Benchmark for Fe3B7O13I boracite (F-43c)

Volume: calculated: r²SCAN+U 9.49 Å³/atom | lab: 9.52 Å³/atom (diffraction)